Computed values

1. SnSi₂Ge₃ in Cm, neutral V_Ge (site 4 of 4), 36-atom cell: GGA-PBE (remark: doubtful) net spin moment of the cell 0.250 μB, largest spin moment on one atom 0.040 μB
2. HfZr₃O₈ in Amm2: GGA-PBE electron effective mass 0.81 m_e
3. Zn₂Ga₃AlO₈ in R3̄m, neutral Al_Zn, 28-atom cell, from the pure elements: PBEsol+D3(BJ) (remark: doubtful: it includes the strain energy of another functional's geometry) formation energy -0.9 eV
4. NbTaMo2 in I4/mmm, neutral Nb vacancy, under -3% of biaxial strain in the (001) plane, 32-atom cell, from the pure elements: GGA-PBEsol formation energy 4.3 eV
5. Hg (mercury), thin film exposing the (101) face, about 12 Å thick: GGA-PBE (remark: doubtful) work function 2.7 eV
6. GeBi2Te4 in R-3m, sheet, 1 layer: DFT-LDA ionization potential 5.3 eV
7. CoFe, (100) film, about 8 Å thick: GGA-PBE lattice constant a 4.004 Å, lattice constant b 4.046 Å, mean distance to the nearest neighbour 2.398 Å, height between the outermost atoms 7.008 Å
8. CsAuO in Cmcm, (100) surface, 11.6 Å film: GGA-PBEsol ionization potential 2.9 eV
9. SnSi₂CGe₂ in P3m1, (112̄0) surface plane, 7.5 Å film: DFT-LDA surface energy 1.3 J/m2
10. Ga5SbP3As in P1: PET-OMat-S+D3(BJ) (machine-learned potential) longitudinal speed of sound in a polycrystal 5.173 km/s, transverse speed of sound in a polycrystal 3.011 km/s, elastic Debye temperature 353.9 K
11. InSb (indium antimonide), (110) surface plane, 13.7 Å film: DFT-LDA surface energy 0.5 J/m2
12. L10 FeNi in P4/mmm: GGA-PBEsol magnetic moment 1.6 μB/atom [expt.: FeNi (alloy, Fm-3m): saturation moment per atom 1.64 μB (magnetic induction)]